Task: estimate the LDA result for ytterbium dodecaboride (Fm-3m, No. 225).
Answer: bulk modulus 227 GPa
As measured, YbB12 (Fm-3m) has a bulk modulus of 201.5 GPa (single crystal, 0 K, ultrasonic pulse-echo).

Task: estimate the r2SCAN result for a Ti₂BN(101) slab (Cmcm, No. 63).
Answer: work function 3.59 eV

Task: estimate the r2SCAN result for half-Heusler hafnium nickel stannide.
Answer: shear modulus 86 GPa and Young's modulus 215 GPa
Measurements on it find a shear modulus of 65.9 GPa (half-Heusler, isotropic polycrystal, printed as c44, RUS) and a Young's modulus of 161.1 GPa (half-Heusler, polycrystal, RUS).

Task: estimate the the study of a defect in HSE06 (with r²SCAN+rVV10's lattice and size correction) result for Br_{S} in 1T-hafnium(IV) sulfide (P-3m1, No. 164).
Answer: defect's donor level by HSE06, below the conduction-band bottom 0.15 eV and defect's deepest level by HSE06, from the nearer band edge 0.15 eV